## auricupride (Cu3Au)
rev-vdW-DF2 results
mean atomic volume: 13.3 Å³ per atom
observed: volume = 13.08 Å³/atom (diffraction)

## rocksalt lithium fluoride
PBE results
mean atomic volume: 8.4 Å³ per atom
observed: volume = 8.17 Å³/atom (diffraction)

## matlockite-type BaClF in P4/nmm
r2SCAN+D3 results
mean atomic volume: 23.1 Å³ per atom
observed: volume = 23.25 Å³/atom (diffraction)

## hcp Tc in P63/mmc
optB86b-vdW results
mean atomic volume: 14.2 Å³ per atom
observed: volume = 14.30 Å³/atom (diffraction)